Calculated properties

- BaLa$_2$ZnO$_5$ (I4/mcm): HSEsol calculated E$_g$ 4.54 eV [expt.: optical gap = 4.7 eV (roughly, from a Tauc plot for an indirect gap, at an unstated temperature, by diffuse reflectance, on a powder)]
- EuCdGeS$_4$ (Ama2), on the r2SCAN structure: PBE0 calculated E$_g$ 2.85 eV [expt.: band gap = 2.5 eV]
- spinel ZnCo$_2$O$_4$: PBE+U calculated E$_g$ 2.12 eV [expt.: ZnCo2O4 (Fd-3m): band gap = 1.3 eV (film, x-ray photoemission and absorption with optical spectroscopy)]
- monoclinic double perovskite Sr$_2$YbNbO$_6$: revPBE+D3 calculated E$_g$ 0.00 eV
- BaHgS$_2$ (Pmc2$_1$): rev-vdW-DF2 calculated E$_g$ 1.12 eV
- copper metaborate CuB₂O₄: HSEsol calculated E$_g$ 3.69 eV [expt.: optical gap = 3.8 eV (onset of charge-transfer absorption; weaker crystal-field absorption at 1.35-2.5 eV)]
- B1 MnO: r2SCAN+D4 calculated E$_g$ 1.72 eV [expt.: band gap = 3.7 eV]
- vacancy-ordered double perovskite Cs2TeBr6 (Fm-3m), on the r2SCAN+rVV10 structure: mBJ calculated E$_g$ 2.41 eV [expt.: optical gap = 2.68 eV (powder, UV-visible absorption)]
- orthorhombic CaCl$_2$ (Pnnm): GGA-PBE calculated E$_g$ 5.33 eV [expt.: band gap = 10.5 eV (single crystal, XPS and quantum yield)]
- ZnAs2 (P21/c): LAK calculated E$_g$ 0.67 eV [expt.: band gap = 1.05 eV (monoclinic, exciton optical spectroscopy)]
- Pd(IO$_3$)$_2$ (Pbca): rev-vdW-DF2 calculated E$_g$ 1.01 eV
- SrSn2Se4 (Fdd2): HSEsol (remark: it relaxed far from the starting structure) calculated E$_g$ 1.87 eV
- Ga$_2$Sn$_2$S$_5$ (Pna2$_1$): r2SCAN0 calculated E$_g$ 3.23 eV [expt.: Ga2Sn2S5 (orthorhombic): band gap = 2.14 eV]
- triclinic RuP$_4$: r2SCANh calculated E$_g$ 1.88 eV [expt.: band gap = 0.64 eV (h, triclinic, powder, 400 to 550 K, thermal gap, twice the resistivity activation energy, resistivity vs temperature)]
- chalcopyrite CuInS$_2$, on the r2SCAN structure: CAM-B3LYP calculated E$_g$ 3.80 eV [expt.: band gap = 1.39 eV (powder, diffuse reflectance)]
- Na$_2$ZnSn$_2$S$_6$ (Fdd2): HSE calculated E$_g$ 2.87 eV [expt.: band gap = 2.71 eV (orthorhombic)]
- tetragonal CsAuBr₃ perovskite (I4/mmm), geometry optimized at the r²SCAN+rVV10 level: mTASK calculated E$_g$ 0.53 eV [expt.: band gap = 1.6 eV (optical measurement)]
- monoclinic Cu$_2$GeS$_3$ (Cc), on the r2SCAN structure: LC-ωPBE calculated E$_g$ 5.86 eV [expt.: band gap = 1.65 eV (powder, 295 K, quantum-efficiency edge)]
- marcasite-type RuP$_2$ (Pnnm): HSE06+D3 calculated E$_g$ 1.01 eV [expt.: band gap = 1.0 eV (powder, 300 K, handbook value)]
- CdTe, on the r2SCAN+rVV10 structure: G0W0@r2SCAN, plus r2SCAN's shift by spin-orbit coupling calculated E$_g$ 1.54 eV [expt.: band gap = 1.4 eV (zincblende)]
- Cs$_3$Sb$_2$Br$_9$ (P$\bar{3}$m1), on the r2SCAN+rVV10 structure: G0W0@HSE06 calculated E$_g$ 3.36 eV [expt.: optical gap = 2.31 eV (layered vacancy-ordered perovskite, powder, UV-vis reflectance)]
- BiO(IO3) (Pca21): HSE06, corrected for spin-orbit coupling calculated E$_g$ 3.50 eV [expt.: optical gap = 3.13 eV (orthorhombic, powder, indirect, Tauc plot, UV-vis diffuse reflectance)]
- ZnSe, on the r2SCAN structure: r2SCAN0 calculated E$_g$ 3.40 eV [expt.: band gap = 2.7 eV (bulk)]
- KLuW2O8 (C2/c): HSEsol calculated E$_g$ 5.06 eV
- Li$_2$B$_4$O$_7$ (I4$_1$cd): B3LYP calculated E$_g$ 7.63 eV [expt.: optical gap = 7.3 eV (absorption edge)]
- ZnB₁₂O₁₄(OH)₁₀ (P2₁/c): HSEsol calculated E$_g$ 7.83 eV
- tetragonal BiOCl (P4/nmm): r2SCANh calculated E$_g$ 3.60 eV [expt.: band gap = 3.2 eV (tetragonal)]
- marcasite-type OsP2 (Pnnm), on the r2SCAN structure: PBEsol+DMFT at 600 K with a fixed double counting, paramagnetic calculated E$_g$ 0.90 eV [expt.: band gap = 1.2 eV (C18)]
- In$_2$Te$_3$ (Imm2): HSE06, corrected for spin-orbit coupling calculated E$_g$ 0.88 eV [expt.: In2Te3 (α, F-43m): band gap = 1.2 eV (0 K)]
- double perovskite Sr$_2$YNbO$_6$: PBE+D3 calculated E$_g$ 3.39 eV [expt.: band gap = 3.9 eV (powder, diffuse reflectance)]
- zinc-blende GaSb (F-43m), on the r2SCAN+rVV10 structure: r2SCAN+rVV10's gap plus its shift to 300 K, by r2SCAN's harmonic phonons, and in part a learned potential's expansion of a structure that it relaxed and DFT didn't calculated E$_g$ 0.40 eV [expt.: band gap = 0.68 eV (sphalerite, 298 K)]
- bowieite (Rh$_2$S$_3$), on the r2SCAN structure: HSE06 with spin-orbit coupling calculated E$_g$ 1.14 eV [expt.: band gap = 0.8 eV (orthorhombic, thermal gap)]